## MgVO2 (C2/m), uniaxial strain ε = +1% along [100]
DFT (PBEsol) results
volume: 9.3 Å³ per atom

## Ta3W2Mo (P4/mmm)
DFT-LDA results
remark: doubtful: it includes the strain energy of another functional's geometry
E_form: -0.11 eV/atom

## SnGe2SeS2 (Cm)
MACE-MPA-0 (machine-learned potential) results
volume: 23.3 Å³ per atom

## FeTe (P63/mmc)
r2SCAN meta-GGA results
volume: 20.0 Å³ per atom
experimental value: volume 17.67 Å³/atom (diffraction)

## Hf2TiGeC4 (P3m1), keeping the Hf2TiSiC4 lattice
B3LYP results
calculated minimum direct energy gap: 2.442 eV

## Mg6ZnGa (Pm-3)
PET-OMAD-S (machine-learned potential) results
shear modulus (VRH average): 25.59 GPa
E_VRH: 63.31 GPa
second-order elastic constant C11: 87.95 GPa
second-order elastic constant C12: 16.24 GPa
second-order elastic constant C44: 20.36 GPa
VRH Poisson's ratio: 0.237

## GaN, uniaxial strain ε = +2.4% along [1-100]
r2SCAN meta-GGA results
calculated E_g: 2.16 eV
experimental value: unstrained GaN (hexagonal, P63mc): band gap 3.45 eV

## ScAlN2 (C2/m)
PET-OMAD-S (machine-learned potential) results
remark: without LO-TO splitting
ω_max(Γ): 697 cm^-1

## KLi2Bi (Pmmn)
r2SCAN meta-GGA results
volume: 29.1 Å³ per atom

## W3Hg (Pm-3n), keeping the Ta3Hg lattice
rMS-RPBEl results
electronic density of states near the Fermi level (within about 0.2 eV): 0.401 states/eV per atom

## TiSn3C4 (R3m)
PET-OMat-S (machine-learned potential) results
shear modulus (VRH average): 69.58 GPa
E_VRH: 177.0 GPa
second-order elastic constant C11: 252.3 GPa
second-order elastic constant C12: 80.69 GPa
second-order elastic constant C13: 62.81 GPa
second-order elastic constant C33: 248.2 GPa

## Pt3TeS2Se3 (Cm), uniaxial ε_[010] = -3%, ε_⊥ = 0
r²SCAN+rVV10 results
electronic density of states near the Fermi level (within about 0.2 eV): 0.082 states/eV per atom
strain energy: 11.08 meV per atom
uniaxial normal stress (compression negative): -5.639 GPa